Computed values

Formula  Symmetry  System  measured  Theory  Remark  Result
wurtzite-stannite Cu₂ZnSnS₄  -  -  Cu2ZnSnS4 (I-4): formation enthalpy -467.6 kJ/mol  MACE-MPA-0 (machine-learned potential)  -  formation energy from the elements -0.46 eV per atom
cubic Laves phase MgCu₂  -  -  -  revPBE  -  electronic DOS in a window of about ±0.2 eV centered on the Fermi energy 0.412 states/eV per atom
Ni₆BSi₂  P6̄2m, no. 189  (101̄0) biaxial strain, ε_∥ = +1.6%, ε_⊥ = 0  -  PBE  -  electronic DOS in a window of about ±0.2 eV centered on the Fermi energy 0.472 states/eV per atom; ΔE vs. the undeformed cell 7.166 meV atom⁻¹; avg. in-plane stress (+ = tension) 6.687 GPa
alpha-NiS  -  ε_biax = -1.2% in the (0001) plane  -  PBE  -  electronic DOS in a window of about ±0.2 eV centered on the Fermi energy 0.649 states/eV per atom; mean carrier speed at the Fermi energy 3.432 10⁵ m/s; ΔE vs. the undeformed cell 2.646 meV atom⁻¹; avg. in-plane stress (+ = tension) -2.741 GPa
TiPt2Pd  P4mm  -  -  PBE  doubtful  magnetization M 0.09 μ_B/atom
MnCo  P-6m2  -  -  PBEsol  -  mass per unit volume 9.448 g/cm³; mean nearest-neighbour distance 2.403 angstrom; lattice constant a 2.435 angstrom; c 3.897 angstrom; ⟨d_NN⟩ (Mn site, 12-fold coordination) 2.419 angstrom
Cu₃In₄  I4/mmm, no. 139  -  -  PBEsol  -  cell volume per atom 18.7 Å³/atom
GeSi₄C₅  Cm, no. 8  -  -  GFN1-xTB (tight binding)  -  average electron effective mass 0.41 m0
RuIr  P6̄m2, no. 187  ε_biax = +0.5% in the (101̄0) plane  -  PBE  -  electronic DOS in a window of about ±0.2 eV centered on the Fermi energy 0.944 states/eV per atom; mean carrier speed at the Fermi energy 5.278 10⁵ m/s; ΔE vs. the undeformed cell 1.458 meV atom⁻¹; avg. in-plane stress (+ = tension) 3.386 GPa
AuCuSn₂  Pmma, no. 51  -  -  PBEsol  -  formation energy from the elements -0.12 eV per atom
Ti₂VCN₂  C2/m, no. 12  atomic ordering with C2/m symmetry  -  PBEsol  -  computed VBM–CBM gap 0.00 eV
Ag₃In₃Sn₂  Pmm2, no. 25  under 1 GPa pressure  -  r2SCAN  -  cell volume per atom 22.9 Å³/atom
InPb₂VO₆  Amm2, no. 38  in the ScPb₂VO₆ lattice  -  PBEsol  -  average electron effective mass 1.28 m0
ZrNiGe₂  Immm, no. 71  -  -  PBEsol  -  electronic DOS in a window of about ±0.2 eV centered on the Fermi energy 0.575 states/eV per atom; mean carrier speed at the Fermi energy 4.122 10⁵ m/s
MoTe₂  -  freestanding sheet, in-plane uniaxial ε = +0.8%, ⊥ shortest lattice translation  -  LDA  -  hole effective mass (harmonic mean over directions) 0.647 m0; ΔE vs. the undeformed cell 0.621 meV atom⁻¹; uniaxial stress (tension positive) 0.696 N/m
VSiC₂  P3m1, no. 156  -  -  PBEsol  -  cell volume per atom 10.8 Å³/atom